Computed values

Task: estimate the SCAN result for cubic BaTiO₃ in Pm-3m (+1.2% equibiaxial strain in (001)).
Answer: theoretical energy band gap 2.0 eV
In the lab, unstrained BaTiO3 (Pm-3m) shows a band gap of 3.41 eV (thermal gap from high-temperature equilibrium conductivity (above 600 C), conductivity minimum vs PO2).

Task: estimate the GW (G0W0@PBE) result for strontium titanium oxide (SrTiO₃) in Amm2 (-0.8% uniaxial strain parallel to [100]) (remark: doubtful: the cell may not be fully relaxed).
Answer: theoretical energy band gap 3.5 eV
When unstrained SrTiO3 (perovskite, Pm-3m) is measured, the band gap is 3.3 eV.